Computed values

| formula | space group | measured | functional | volume [Å^3/atom] |
|---|---|---|---|---|
| Zn3In2S6 | P3m1 | volume 22.29 Å³/atom (diffraction) | r²SCANh | 22 |
| Re₂P | Pnma | volume 13.62 Å³/atom (diffraction) | DFT-LDA | 13 |
| luberoite (Pt₅Se₄) | - | volume 18.35 Å³/atom (diffraction) | revTPSS | 19 |
| orthorhombic bixbyite Mn₂O₃ | - | volume 10.43 Å³/atom (diffraction) | r²SCAN+D4 | 10 |